Calculated properties

- GeSi5 (space group Imm2): HSE06@PBE theoretical band-gap energy 1.11 eV
- NbMnCoAl (space group F-43m): HSE06 hybrid DFT theoretical band-gap energy 1.15 eV
- alpha-silicon nitride (space group P31c), +1% (0001) biaxial strain, out-of-plane dimension fixed: HSE06@PBE theoretical band-gap energy 5.98 eV; vs measured: unstrained Si3N4 (P31c): optical gap = 5.6 eV (powder, diffuse reflectance edge)
- Pb2ZnF6 (space group I4/mmm): r2SCAN+rVV10 theoretical band-gap energy 4.02 eV
- Sn2Pt2S7Se (space group Cm), -3% uniaxial strain parallel to [100]: r2SCAN+rVV10 theoretical band-gap energy 1.07 eV
- ordered Ga0.625Al0.375N (space group Cm), +2% uniaxial strain parallel to [001]: HSE06@PBE theoretical band-gap energy 3.86 eV
- barium hafnium sulfide (space group P63/mmc): HSE06@PBE theoretical band-gap energy 1.08 eV
- Rb2SeCl3I3 (space group R3m): HSE06@PBE theoretical band-gap energy 2.16 eV
- 21R-silicon carbide, -1% uniaxial strain parallel to [0001]: GFN1-xTB (tight binding) theoretical band-gap energy 2.13 eV; vs measured: unstrained SiC (21R, R3m): band gap = 2.85 eV
- Mg4SSeTe2 (space group Pm): PBE0@PBE theoretical band-gap energy 3.00 eV
- Si6Ge3CSn2 (space group Cm): DFT (PBE) theoretical band-gap energy 0.00 eV
- rutile-type silica: PBE0 theoretical band-gap energy 8.35 eV; vs measured: optical gap = 8.75 eV (single crystal, 290 K, optical absorption threshold)
- ordered W0.5Mo0.5Te2 (space group Pmmn), -0.75% uniaxial strain parallel to [001]: HSE06@PBE theoretical band-gap energy 1.16 eV
- Ca2ScNbO6 (space group P4/mmm): HSE06 hybrid DFT theoretical band-gap energy 2.48 eV
- HfZr2CrF12 (space group R-3m), using the HfZr2MoF12 cell parameters: DFT (PBEsol) theoretical band-gap energy 0.00 eV
- CuPt-ordered InGaP2 (space group R3m): HSE06@PBE theoretical band-gap energy 1.45 eV; vs measured: band gap = 1.8 eV (CuPt-ordered, 298 K, approximate, spontaneously ordered sample)
- Tl2Y2S3O (space group Pm), using the K2Y2S3O cell parameters: PBE0@PBE theoretical band-gap energy 2.65 eV
- ordered Sn0.5Ge0.5O2 (space group P-3m1): r2SCAN+rVV10 theoretical band-gap energy 1.90 eV
- InGaS2 (space group P-6m2): GW (G0W0@PBE) theoretical band-gap energy 1.94 eV
- GeSi2O6 (space group C222), at a pressure of 3 GPa: DFT (PBEsol) theoretical band-gap energy 4.40 eV
- rock-salt TlCl (space group Fm-3m), on the lattice of KCl: DFT (PBEsol) theoretical band-gap energy 1.83 eV; vs measured: unstrained TlCl (Pm-3m): band gap = 3.22 eV (indirect)
- indium oxybromide (space group Pmmn), +3% uniaxial strain parallel to [010]: vdW-DF-cx theoretical band-gap energy 1.83 eV
- lithium niobate (space group Amm2): HSE06 hybrid DFT theoretical band-gap energy 3.81 eV; vs measured: LiNbO3 (R3c): optical gap = 3.78 eV (single crystal, indirect, non-reduced crystal, optical absorption)
- W3MoSe4Te4 (space group Pmm2): HSE06 hybrid DFT theoretical band-gap energy 1.14 eV